Calculated properties

Q: What does r²SCAN give for EuMgHF3 in Cmc21 (remark: the magnetic order is undecided)?
A: The largest local moment is 6.72 μB, the spontaneous magnetization is 1.05 T and the energy advantage of parallel spin alignment over the best alternative arrangement is 0.0 meV per magnetic atom.

Q: What does r²SCAN give for UPt2Al2 in Cmme?
A: The largest local moment is 2.51 μB, the spontaneous magnetization is 0.00 T, the absolute value of the spin polarization at EF is 0.0 % and the energy advantage of parallel spin alignment over the best alternative arrangement is -57 meV per magnetic atom.

Q: What does GGA-PBE give for hexagonal RbCrBr₃ in P6₃/mmc?
A: The largest local moment is 3.51 μB, the spontaneous magnetization is 0.00 T, the absolute value of the spin polarization at EF is 0.0 % and the energy advantage of parallel spin alignment over the best alternative arrangement is -5 meV per magnetic atom.

Q: What does r²SCAN give for MgMnCu4 in F-43m?
A: The largest local moment is 4.19 μB, the spontaneous magnetization is 0.60 T, the absolute value of the spin polarization at EF is 27 % and the energy advantage of parallel spin alignment over the best alternative arrangement is 31 meV per magnetic atom.

Experiment gives FeVO4 (P-1) an ordered moment of 4.51 μB (for Fe, the largest of three sites, along the ellipse's major axis, at 2 K, by neutron diffraction).
Q: What does GGA-PBE give for wolframite-type FeVO₄ in P2/c?
A: The largest local moment is 3.52 μB, the spontaneous magnetization is 0.00 T and the energy advantage of parallel spin alignment over the best alternative arrangement is -64.5 meV per magnetic atom.

In experiments on Sr2CrOsO6 (R-3), the ordered moment is 2.03 μB (for Cr, 2 K, neutron powder diffraction) and the saturation moment per atom is 0.022 μB (polycrystal, 4.5 K, vibrating-sample magnetometry up to 35 T).
Task: estimate the r2SCAN+U result for Sr2CrOsO6 in P4/mbm.
Answer: largest local moment 2.27 μB, spontaneous magnetization 0.00 T, absolute value of the spin polarization at EF 0.0 % and energy advantage of parallel spin alignment over the best alternative arrangement -178 meV per magnetic atom

Q: What does r2SCAN+U give for monoclinic CuFeVO₅ in C2/c?
A: The largest local moment is 3.97 μB, the spontaneous magnetization is 0.00 T and the energy advantage of parallel spin alignment over the best alternative arrangement is -71.2 meV per magnetic atom.

Q: What does r²SCAN give for trigonal LiPdAlF₆ in P3̄1c?
A: The largest local moment is 1.48 μB, the spontaneous magnetization is 0.00 T and the energy advantage of parallel spin alignment over the best alternative arrangement is -8 meV per magnetic atom.

Task: estimate the r²SCAN result for monoclinic CrNi₂H₂ in C2/m.
Answer: largest local moment 2.64 μB, spontaneous magnetization 0.00 T, absolute value of the spin polarization at EF 0.0 % and energy advantage of parallel spin alignment over the best alternative arrangement -273 meV per magnetic atom

As measured, RbMnAs (P4/nmm) has an ordered moment of 4.05 μB (powder, for Mn, 10.6 K, neutron diffraction).
Task: estimate the r2SCAN+rVV10 result for tetragonal RbMnAs in P4/nmm.
Answer: largest local moment 4.09 μB, spontaneous magnetization 0.00 T and energy advantage of parallel spin alignment over the best alternative arrangement -354 meV per magnetic atom

Task: estimate the HSE result for orthorhombic PtO(OH) in Pmn2₁.
Answer: largest local moment 0.43 μB, spontaneous magnetization 0.00 T and energy advantage of parallel spin alignment over the best alternative arrangement -7 meV per magnetic atom

Q: What does GGA-PBE give for CdMn2O4 in I41/amd?
A: The largest local moment is 3.11 μB, the spontaneous magnetization is 0.00 T and the energy advantage of parallel spin alignment over the best alternative arrangement is -95 meV per magnetic atom.